cubic Ti2MgO4 in Fd-3m
functional: r2SCAN
remark: doubtful
bulk elastic modulus: 179 GPa

cubic InCuPt in F-43m
functional: PBEsol
bulk elastic modulus: 134 GPa

ScY2AlN4 in P-42m
functional: PBE
bulk elastic modulus: 130 GPa

germanium (Ge)
functional: PBE
bulk elastic modulus: 60 GPa
experiment: bulk modulus 77.2 GPa (diamond, 298 K)

cubic platinum silicide (PtSi) in Pm-3m
functional: PBEsol
bulk elastic modulus: 209 GPa

cubic PtVSi in F-43m, with the lattice vectors of VRuSi
functional: PBEsol
bulk elastic modulus: 236 GPa

rhombohedral PbCs2Cl3I3 in R3m
functional: SevenNet-l3i5+D3(BJ) (machine-learned potential)
bulk elastic modulus: 13 GPa

monoclinic NiPdGeSi in Pm
functional: PET-OMat-S (machine-learned potential)
bulk elastic modulus: 138 GPa

trigonal CdHgS2 in P3m1
functional: LDA
bulk elastic modulus: 79 GPa

D022 niobium trialuminide
functional: PBEsol
bulk elastic modulus: 134 GPa

scacchite (manganese(II) chloride)
functional: LDA
remark: not the ground state
bulk elastic modulus: 32 GPa
experiment: bulk modulus 17.8 GPa

trigonal ZnBeS2 in P3m1
functional: PBE
bulk elastic modulus: 78 GPa

silver (Ag)
functional: AM05
bulk elastic modulus: 115 GPa
experiment: bulk modulus 103.6 GPa (single crystal, from (C11+2C12)/3, ultrasonic)

cubic Mo3Ag in Pm-3m
functional: LDA
bulk elastic modulus: 261 GPa

trigonal Al3CuNi in P3m1
functional: PET-OMat-S (machine-learned potential)
bulk elastic modulus: 120 GPa

rhombohedral Mg2Cd3S4Se in R3m
functional: PET-OMat-S (machine-learned potential)
bulk elastic modulus: 52 GPa

wurtzite InP in P63mc
functional: GFN1-xTB (tight binding)
bulk elastic modulus: 68 GPa
experiment: InP (F-43m): bulk modulus 71 GPa (from measured elastic constants)

rhombohedral lithium aluminum disulfide (LiAlS2) in R-3m
functional: LDA
bulk elastic modulus: 71 GPa

orthorhombic AlIn3AsSb3 in Pmm2
functional: PET-OMAD-S (machine-learned potential)
bulk elastic modulus: 45 GPa

tetragonal PtCoFe6 in P4/mmm
functional: PET-OMat-S (machine-learned potential)
bulk elastic modulus: 165 GPa

Al4AsSb3 in Amm2
functional: PBEsol
bulk elastic modulus: 57 GPa

monoclinic PtZrHfP in P21/m
functional: MACE-MPA-0 (machine-learned potential)
bulk elastic modulus: 155 GPa

trigonal Mg4GeSiO8 in P3m1
functional: MACE-MPA-0 (machine-learned potential)
bulk elastic modulus: 107 GPa

rhombohedral Al2CoFeAs2 in R-3m
functional: MACE-MPA-0 (machine-learned potential)
bulk elastic modulus: 82 GPa